compound	symmetry	theory	modulus of rigidity [GPa]	Young's modulus of elasticity [GPa]	measured
Ca4Bi2O9	P-3c1	DFT (r2SCAN)	50	131	-
Au2HfAl	Fm-3m	DFT (r2SCAN)	25	70	-
Zr3CdC2	P63/mmc	DFT (r2SCAN)	70	179	-
Heusler ScPd2Al	-	DFT (r2SCAN)	45	121	-
Sr2MoO5	Pnma	r2SCAN+rVV10	56	143	-
stannite Ag2ZnSiSe4	I-42m	r2SCAN+rVV10	16	45	-
MnFeB2	Pmc21	DFT (r2SCAN)	176	404	-
Ag2CuFeO4	C2/m	r2SCAN+U	31	86	-
Ti3Cu2	I4/mmm	DFT (r2SCAN)	55	144	-
Ho5Tl4	P63/mcm	DFT (PBEsol)	32	82	-
inverse spinel Zn2SnO4	Imma	DFT (r2SCAN)	65	173	-
MgCrTi(PO4)3	R3c	r2SCAN+U	71	182	-
perovskite-type YRh3B	-	DFT (r2SCAN)	93	240	-
orthorhombic perovskite NdGaO3	-	DFT (r2SCAN)	90	232	shear modulus = 92.4 GPa (77 K, ultrasonic elastic constants)
LaZnGa	P63mc	r2SCAN+rVV10	45	111	-
CaLa8Sc7O24	P-1	DFT (PBEsol)	70	184	-